Computed values

- ordered Ga0.5Al1.5O3 (space group R-3), +2% equibiaxial strain in (0001), other strain components zero: HSE06@PBE theoretical band gap 5.98 eV; vs lab value: Ga0.5Al1.5O3 (alloy, R-3c): band gap = 7.88 eV (film, XPS energy-loss onset)
- Ga3 Lu1 O6 (space group Cm): MACE-MPA-0+D3(BJ) (machine-learned potential) (remark: without LO-TO splitting) ω_max(Γ) 702 cm⁻¹